Simulation summary

- Cu3SbS4 (space group P-43m): HSE06 volume 20 Å³/atom; vs measured: Cu3SbS4 (I-42m): volume = 19.49 Å³/atom (diffraction)
- Cu<sub>3</sub>Si (tricopper silicide) (space group No. 194): PBEsol phonon-limited resistivity at 300 K 6 μΩ cm; vs measured: Cu3Si (phase not stated): resistivity = 53 μΩ cm (film, 293 K)
- GePtS<sub>2</sub>Se<sub>2</sub> (space group No. 44): PBEsol (remark: without LO-TO splitting) top optical phonon 335 cm-1
- Hg<sub>4</sub>Se<sub>3</sub>Te (space group No. 160), +2.4% biaxial strain in the (11-20) plane: PET-MAD-S 1.6 (machine-learned potential) lowest optical phonon at the zone centre (negative if imaginary) 18.42 cm⁻¹
- MgAl<sub>2</sub>GeN<sub>4</sub> (space group No. 6): mBEEF volume 11 Å³/atom
- BaHfAs<sub>2</sub>O<sub>8</sub> (space group No. 12): HLE17 computed band gap 4.4 eV
- NiIr3Co4 (space group C222): LDA density of states within about 0.2 eV of the Fermi level 1.503 states/eV per atom, spin polarisation near the Fermi level -9.45 %, largest spin moment on one atom 1.138 μB
- SrCaAu<sub>2</sub>Zn (space group No. 44): r²SCAN-L density of states within about 0.2 eV of the Fermi level 0.448 states/eV per atom
- SnGeSi<sub>4</sub> (space group No. 8): PBEsol shear modulus (Hill average) 50.33 GPa, Young's modulus (Hill average) 124.2 GPa, Poisson's ratio (Hill average) 0.234, Vickers hardness (empirical estimate) 7.599 GPa, longitudinal speed of sound in a polycrystal 6.224 km/s
- RhAl (space group P4/mmm): PBEsol volume 13 Å³/atom
- La4Ti3O12 (space group R-3), +0.75% biaxial strain in the (0001) plane: r2SCAN volume 12 Å³/atom; vs measured: unstrained La4Ti3O12 (R-3): volume = 12.33 Å³/atom (diffraction)
- AlN (aluminum nitride): PET-OMat-S (machine-learned potential) volume 11 Å³/atom; vs measured: volume = 10.43 Å³/atom (diffraction)
- Mg<sub>2</sub>ZrO<sub>4</sub> (space group No. 55): SevenNet-l3i5 (machine-learned potential) energy of formation -2.9 eV/atom
- 1T-PtS2 (space group P-3m1), +1.12% shear strain between [1-100] and [0001]: rev-vdW-DF2 energy relative to the unstrained cell 0.218 meV/atom, shear stress 0.334 GPa
- Na<sub>4</sub>Ca<sub>4</sub>AsP<sub>3</sub> (space group No. 215): r2SCAN mean electronic relative permittivity 5.450, long-wavelength refractive index (mean over directions) 2.334, birefringence (extraordinary less ordinary index) 0.000
- Ba2Cu3O5 (space group Cmmm): MACE-MPA-0 (machine-learned potential) lowest optical phonon at the zone centre (negative if imaginary) 55.20 cm⁻¹
- TaNbCo<sub>6</sub>Al<sub>4</sub> (space group No. 139), -1.5% biaxial strain in the (001) plane: MACE-MPA-0 (machine-learned potential) volume 12 Å³/atom
- SbCl<sub>2</sub>Br (space group No. 1): rVV10 volume 32 Å³/atom
- La<sub>2</sub>NiZn (space group No. 225): PBEsol energy of formation -0.2 eV/atom
- TaSnS<sub>2</sub>Se<sub>2</sub> (space group No. 156): rVV10 lowest optical phonon at the zone centre (negative if imaginary) -46.13 cm⁻¹
- Ta<sub>4</sub>W<sub>5</sub> (space group No. 164): HSE06 (remark: doubtful: it includes the strain energy of another functional's geometry) energy of formation -0.1 eV/atom
- CsRbSrSe2O8 (space group R3m): r²SCAN+D3(BJ) lowest optical phonon at the zone centre (negative if imaginary) -54.45 cm⁻¹, mean electronic relative permittivity 2.735, long-wavelength refractive index (mean over directions) 1.654, birefringence (extraordinary less ordinary index) -0.012
- LaMn<sub>2</sub>Ge<sub>2</sub>N (space group No. 65), +1% biaxial strain in the (001) plane: r2SCAN volume 16 Å³/atom
- CaIn<sub>2</sub>S<sub>3</sub>O (space group No. 8): HSE06 elastic Debye temperature 323.9 K